First-principles data

AuMnSn (F4̄3m); GGA-PBEsol (remark: doubtful: it includes the strain energy of another functional's geometry); E_form 0.00 eV atom⁻¹
α-beryllia, +0.5% equibiaxial strain in (0001); LDA; atomic volume 6.7 Å^3/atom; vs measured: unstrained BeO (P63mc): volume = 6.90 Å³/atom (diffraction)